{"compound": "Zr6RuO", "space_group": "P-1", "method": "r²SCAN", "computed band gap [eV]": 0.00}
{"compound": "V2Ta2C3", "space_group": "R3m", "method": "PET-OMAD-S (machine-learned potential)", "volume [Å³ per atom]": 10.9}
{"compound": "AlFe2Sc2", "space_group": "Immm", "method": "r²SCAN", "density [g/cm³]": 4.477, "mean distance to the nearest neighbour [Å]": 2.548, "lattice constant a [Å]": 4.108, "lattice constant b [Å]": 5.144, "lattice constant c [Å]": 8.025, "mean distance from the Fe site to its 10 nearest neighbours [Å]": 2.712}
{"compound": "Tl2PdHg2Cl8", "space_group": "C2/m", "method": "rMS-RPBEl", "remark": "doubtful: it includes the strain energy of another functional's geometry", "formation energy [eV per atom]": -0.59}
{"compound": "BaYSe2F", "space_group": "P4/mmm", "method": "DFT-LDA", "bulk modulus [GPa]": 66}
{"compound": "CrRb3Te4", "space_group": "I-43m", "system": "-1.5% biaxial strain in the (001) plane", "method": "r²SCAN", "net magnetic moment [μB per atom]": 0.12}
{"compound": "SnSe (tin(II) selenide)", "space_group": "F-43m", "method": "rev-vdW-DF2", "energy relative to the Cmcm structure [meV/atom]": 310.7}
{"compound": "BiSrO3", "space_group": "P21/c", "system": "+3% biaxial strain in the (010) plane", "method": "optB88-vdW", "computed band gap [eV]": 0.50}
{"compound": "Hf3Sn3C4Ge2", "space_group": "Pmm2", "method": "SevenNet-0 (machine-learned potential)", "remark": "doubtful: it relaxed to a cell whose proportions differ from the given one's by over 8%", "formation energy [eV per atom]": 0.12}
{"compound": "YCa2Se3", "space_group": "P-3m1", "method": "r²SCAN", "density of states within about 0.2 eV of the Fermi level [states/eV per atom]": 0.239, "shear modulus (Hill average) [GPa]": 40.68, "Young's modulus (Hill average) [GPa]": 99.94, "elastic constant C11 [GPa]": 112.9, "elastic constant C12 [GPa]": 30.15, "elastic constant C13 [GPa]": 40.68}
{"compound": "AuGeSb", "space_group": "F-43m", "system": "+2% uniaxial strain along [110]", "method": "r²SCAN", "reflectance at 589 nm [%]": 66.40, "refractive index at 589 nm": 2.893, "extinction coefficient at 589 nm": 4.392, "refractive index at 193 nm": 0.922, "extinction coefficient at 193 nm": 2.222}
{"compound": "C14H24N2NiO15P4", "space_group": "C2/c", "method": "r2SCAN+rVV10", "shortest distance from N to its first shell of neighbours [Å]": 1.332, "longest distance from N to its first shell of neighbours [Å]": 1.348}
{"compound": "C10H4P2S2", "space_group": "P21/c", "method": "r2SCAN+D3(BJ)", "density [g/cm³]": 1.978, "mean distance to the nearest neighbour [Å]": 1.343, "lattice constant a [Å]": 3.022, "lattice constant b [Å]": 9.353, "lattice constant c [Å]": 14.91, "β of the conventional cell [°]": 94.69}
{"compound": "Ni7Sn", "space_group": "P-6m2", "system": "-2.4% biaxial strain in the (0001) plane", "method": "GGA-PBEsol", "density of states within about 0.2 eV of the Fermi level [states/eV per atom]": 1.491, "spin polarisation near the Fermi level [%]": -55.74, "largest spin moment on one atom [μB]": 0.484, "energy relative to the unstrained cell [meV/atom]": 17.21, "mean in-plane stress, positive in tension [GPa]": -10.47}
{"compound": "Ni2PdCo3Fe2", "space_group": "Cmmm", "method": "GGA-PBEsol", "formation energy [eV per atom]": 0.00}
{"compound": "TiOF2", "space_group": "P4/mmm", "observed": "TiOF2 (cubic, Pm-3m): band gap = 2.97 eV (powder, UV-Vis diffuse reflectance)", "method": "HSE", "computed band gap [eV]": 3.82}
{"compound": "MgZrF6 (magnesium hexafluorozirconate)", "space_group": "P4/mmm", "system": "+1.6% biaxial strain in the (001) plane", "method": "HSE", "computed smallest direct gap [eV]": 2.273}
{"compound": "RhZnSi2", "space_group": "Pmmn", "method": "GGA-PBEsol", "volume [Å³ per atom]": 14.3}
{"compound": "NiCoSi", "space_group": "P4/nmm", "system": "on the lattice of RuCoSi", "method": "GGA-PBEsol", "net magnetic moment [μB per atom]": 0.13}
{"compound": "Pd3RhHf2", "space_group": "P4mm", "method": "r²SCAN", "density of states within about 0.2 eV of the Fermi level [states/eV per atom]": 0.620}
{"compound": "Pt4VSi5", "space_group": "P3m1", "system": "+2.4% biaxial strain in the (0001) plane", "method": "SCAN+rVV10", "density of states within about 0.2 eV of the Fermi level [states/eV per atom]": 0.319, "energy relative to the unstrained cell [meV/atom]": 18.75, "mean in-plane stress, positive in tension [GPa]": 8.049}
{"compound": "AlGa2P2As", "space_group": "I4/mmm", "method": "BEEF-vdW", "volume [Å³ per atom]": 17.8}
{"compound": "Co7GeSi6", "space_group": "P4/mmm", "method": "r²SCAN", "net magnetic moment [μB per atom]": 0.40}
{"compound": "Ti3Pd3Ge2Si", "space_group": "Imm2", "method": "SevenNet-l3i5 (machine-learned potential)", "remark": "without LO-TO splitting", "highest zone-center phonon frequency [cm⁻¹]": 279}
{"compound": "CdFe2O4 (cadmium ferrite)", "space_group": "Imma", "method": "r²SCAN", "bulk modulus [GPa]": 174}
{"compound": "Ru11Si5", "space_group": "Pm-3m", "method": "MACE-MPA-0 (machine-learned potential)", "lowest optical phonon at the zone centre (negative if imaginary) [cm⁻¹]": -98.43}
{"compound": "Cu2BeGeS4", "space_group": "I-4", "method": "r²SCAN", "onset of strong absorption (10 per μm) [eV]": 1.997, "reflectance at 589 nm [%]": 33.63, "refractive index at 589 nm": 3.547, "extinction coefficient at 589 nm": 0.838, "refractive index at 193 nm": 2.325, "extinction coefficient at 193 nm": 1.244}
{"compound": "Na3TaF8", "space_group": "C2/c", "system": "at 4 GPa", "method": "HSE03", "computed band gap [eV]": 6.89}
{"compound": "MoVB2", "space_group": "Amm2", "method": "PET-OMat-S (machine-learned potential)", "shear modulus (Hill average) [GPa]": 201.4, "Young's modulus (Hill average) [GPa]": 487.8, "Poisson's ratio (Hill average)": 0.211, "longitudinal speed of sound in a polycrystal [km/s]": 8.753, "transverse speed of sound in a polycrystal [km/s]": 5.296, "elastic Debye temperature [K]": 816.0}
{"compound": "GaMnGe", "space_group": "P4/nmm", "system": "-2% biaxial strain in the (001) plane", "observed": "unstrained GaMnGe (P4/nmm): saturation moment per atom = 0.5533 μB (4.2 K, saturation magnetization)", "method": "SOGGA", "net magnetic moment [μB per atom]": 0.58}
{"compound": "MgLi3", "space_group": "Pm-3m", "method": "DFT-LDA", "lowest optical phonon at the zone centre (negative if imaginary) [cm⁻¹]": 239.4}
{"compound": "BaCa2CuSnSiO8", "space_group": "P3", "method": "r²SCAN", "volume [Å³ per atom]": 13.5}